DFT results

DD-PBE0 gives K2LaNb5O15 (P4/mbm, No. 127) ((001) plane strained biaxially by -3.6%, remaining dimensions unchanged) a computed energy gap of 3.57 eV.
r2SCANh gives SnIBr2 (C2/m, No. 12) ((001) plane strained biaxially by -3%, remaining dimensions unchanged) a computed energy gap of 2.90 eV.
HSE06 predicts that HfTaS2Se2 (P-3m1) has a computed energy gap of 0.00 eV.
r²SCAN predicts that Fe3Ir (P6_3/mmc, No. 194) ((0001) in-plane biaxial strain of +3%) has a computed energy gap of 0.00 eV.
HSE06 gives Mg2YAsO6 (R3, No. 146) (R3 ordering, 54% unlike pairs) a computed energy gap of 5.67 eV.
HSE06 predicts that In2Sc3GaN6 (Pm, No. 6) has a computed energy gap of 2.38 eV.
PBEsol+DMFT predicts that Cu2CrSe4 (Aem2) has a computed energy gap of 0.00 eV.
WC predicts that Ga5PAs4 (Imm2, No. 44) ((001) in-plane biaxial strain of -1.5%) has a computed energy gap of 0.81 eV. When GaP0.2As0.8 (alloy, F-43m) is measured, the band gap is 1.67 eV (polycrystal, 1e+17 carriers per cm³, 300 K, direct, electroreflectance).
r²SCAN gives FePt2Pd (Pmmm, No. 47) a computed energy gap of 0.00 eV.
PBEsol gives Pd3Se2 (R32, No. 155) a computed energy gap of 0.00 eV.
PBEsol gives HfTi3Si4 (Pmmm, No. 47) (uniaxial strain ∥ [100]: -3%) a computed energy gap of 0.00 eV.
HISS predicts that Fe3PdNi12 (P4/mmm, No. 123) (remark: doubtful: the cell isn't fully relaxed) has a computed energy gap of 0.00 eV.
HSE06 predicts that Cu4Zn3 (Immm, No. 71) (P = 2.5 GPa) has a computed energy gap of 0.00 eV.
rVV10 gives C4H6N2O4 (P-1, No. 2) a computed energy gap of 2.97 eV.
HISS predicts that D022 VPt3 has a computed energy gap of 0.00 eV.
vdW-DF-cx predicts that SbOBr (P4/nmm, No. 129) ((001) in-plane biaxial strain of +3%) (remark: doubtful: it relaxed to a cell whose proportions differ from the given one's by over 8%) has a computed energy gap of 1.16 eV.
GW (G0W0 from r2SCAN) gives Mg2ZnSe2Te (I-4m2, No. 119) (+1.12% [100]/[001] shear strain) a computed energy gap of 3.18 eV.
HSE12s+SOC predicts that IrCuAl2 (Cmme) (at 1.5 GPa) has a computed energy gap of 0.00 eV.
r2SCANh gives wurtzite-kesterite Ag2ZnSiS4 (P = 3 GPa) a computed energy gap of 3.04 eV. Experiment gives Ag2ZnSiS4 (Pc) at ambient pressure an optical gap of 3.28 eV (at an unstated temperature, by diffuse reflectance spectroscopy).
sX-LDA predicts that Hf3ZrS5Te3 (P3m1, No. 156) has a computed energy gap of 0.00 eV.
DD-r2SCANH predicts that ferrocene (C10H10Fe) (P2_1/c, No. 14) (P = 4 GPa) has a computed energy gap of 6.60 eV.
MS1 gives Rb4BeAsP (R3m, No. 160) a computed energy gap of 1.36 eV.
HSE06 predicts that Mg4Sn3S7 (Imm2, No. 44) (P = 1 GPa) has a computed energy gap of 0.57 eV.
r2SCAN+D3(BJ)-ATM gives C13H10N4Te5 (C2, No. 5) a computed energy gap of 1.38 eV.